First-principles data

crystal	space group	case	theory	V/N [Å3/atom]	expt.
Na₂BaSiS₄	#121	-	SCAN	24	-
MoAu₂	#15	-	r2SCAN+rVV10	16	-
SrIn2O4	P21/m	-	DFT (r2SCAN)	15	SrIn2O4 (Pnma): volume 13.10 Å³/atom (diffraction)
V₄N	#65	-	DFT (r2SCAN)	12	-
AuGaTe₂	#122	-	vdW-DF3-opt2	31	-
CsKAuAs	Ama2	-	SCAN+rVV10	33	-
W₃C₂	#167	-	DFT (r2SCAN)	12	-
Na₂Be₂AsP	#12	-	vdW-DF3-opt1	18	-
LaYV₂O₈	#82	-3% biaxial strain in the (100) plane	SevenNet-0 (machine-learned potential)	13	-
anti-rutile Ti₂N	-	-	DFT-PBEsol	12	volume 12.37 Å³/atom (diffraction)
ordered Sn₀.₂₅Ge₀.₇₅Te	#221	-	DFT-PBEsol	27	-
WV	#227	-	DFT (r2SCAN)	15	-
Mg₂HgBe₂S₅	#119	at 1.5 GPa	MS-PBEl	20	-
ScTiPt2	Pmma	-	SevenNet-l3i5 (machine-learned potential)	17	-
Al₄La	#139	-	DFT (r2SCAN)	21	-
RhPt₄Al₅	#83	-	TM	14	-
Mo₃Ru	#71	-	DFT-PBEsol	15	-
Ti₄RhAu₇	#12	-	PET-OMat-S (machine-learned potential)	17	-
ScIn₂YN₄	#12	-	MS0	13	-
WMo₂O₈	#164	-1.5% biaxial strain in the (0001) plane	r2SCAN+rVV10	15	-
K₂GaCoO₄	#6	-	DFT-PBEsol	17	-
RuRh₂Ga₃	#123	-	PET-OMat-S (machine-learned potential)	14	-
CoO2	R-3m	-	r2SCAN+D3(BJ)	10	CoO2 (Cm): volume 10.12 Å³/atom (diffraction)
2H-SnS₂	-	-0.8% biaxial strain in the (10-10) plane	r2SCAN+rVV10	23	-